Simulation summary

formula & symmetry & case & theory & result & measured \\
\hline
CsIrS2 & R-3m & - & r2SCAN meta-GGA & unit-cell edge length a 3.762 Å; c 21.93 Å; volumetric mass density 7.212 g/cm3; mean nearest-neighbour distance 2.662 Å & - \\
PdPt2Sb2 & R-3m & +2% uniaxial strain along [1-100] & r2SCAN meta-GGA & unit-cell edge length a 4.076 Å; c 21.20 Å; volumetric mass density 12.29 g/cm3; mean nearest-neighbour distance 2.655 Å; shortest center-to-vertex distance in the Pd coordination polyhedron 2.782 Å; longest Pd–X distance (X = first-shell neighbor) 2.828 Å & - \\
SrCu2O3 (strontium copper oxide) & Pmmn & - & DFT (PBEsol) & unit-cell edge length a 3.911 Å; unit-cell parameter b 11.42 Å; c 3.494 Å; volumetric mass density 5.590 g/cm3; mean nearest-neighbour distance 2.006 Å; shortest center-to-vertex distance in the Sr coordination polyhedron 2.611 Å & - \\
CaC2-III & C2/m & - & DFT (PBEsol) & unit-cell edge length a 7.061 Å; unit-cell parameter b 3.774 Å; c 7.348 Å; volumetric mass density 2.272 g/cm3; mean nearest-neighbour distance 1.686 Å; lattice parameter β (conventional cell) 106.9 degrees & a = 7.226, b = 3.853, c = 7.376 Å (X-ray powder diffraction refinement, on the paper's own axes), density = 2.17 g/cm³ (III, X-ray density) \\
Cs2Na2HfTe4 (cesium sodium hafnium telluride) & C222 & - & r2SCAN meta-GGA & unit-cell edge length a 7.272 Å; unit-cell parameter b 15.30 Å; c 7.197 Å; volumetric mass density 4.150 g/cm3; mean nearest-neighbour distance 3.097 Å & - \\
Nb-Ru compound Nb2Ru & P-3m1 & - & r2SCAN meta-GGA & unit-cell edge length a 4.527 Å; c 5.531 Å; volumetric mass density 9.706 g/cm3; mean nearest-neighbour distance 2.748 Å & - \\
SrMgPd2Zn & I-4m2 & - & r2SCAN meta-GGA & unit-cell edge length a 4.238 Å; c 11.55 Å; volumetric mass density 6.244 g/cm3; mean nearest-neighbour distance 2.751 Å & - \\
Y-Ni-In compound YNiIn2 & Cmcm & - & r2SCAN meta-GGA & unit-cell edge length a 4.313 Å; unit-cell parameter b 10.47 Å; c 7.299 Å; volumetric mass density 7.605 g/cm3; mean nearest-neighbour distance 2.720 Å; Ni–neighbour distance averaged over the 9 closest atoms 2.816 Å & a = 4.315, b = 10.42, c = 7.3 Å (diffraction, on the paper's own axes) \\
BaMnGa2Ge (barium manganese gallium germanide) & P4/mmm & - & r2SCAN meta-GGA & unit-cell edge length a 4.737 Å; c 4.637 Å; volumetric mass density 6.452 g/cm3; mean nearest-neighbour distance 2.538 Å; shortest center-to-vertex distance in the Ba coordination polyhedron 3.314 Å; longest Ba–X distance (X = first-shell neighbor) 3.350 Å & - \\
Sc3In2Sn & P4/mmm & - & r2SCAN meta-GGA & unit-cell edge length a 3.241 Å; c 12.81 Å; volumetric mass density 5.962 g/cm3; mean nearest-neighbour distance 3.129 Å; Sn–neighbour distance averaged over the 12 closest atoms 3.173 Å & - \\
ordered Hg0.4Zn0.6Se0.8Te0.2 & R3m & at 4 GPa & r2SCAN meta-GGA & unit-cell edge length a 4.112 Å; c 51.03 Å; volumetric mass density 6.937 g/cm3; mean nearest-neighbour distance 2.486 Å; shortest center-to-vertex distance in the Hg coordination polyhedron 2.581 Å; longest Hg–X distance (X = first-shell neighbor) 2.604 Å & - \\
La-Y-Al compound LaYAl2 & P4/mmm & - & r2SCAN meta-GGA & unit-cell edge length a 3.718 Å; c 7.382 Å; volumetric mass density 4.585 g/cm3; mean nearest-neighbour distance 3.162 Å & - \\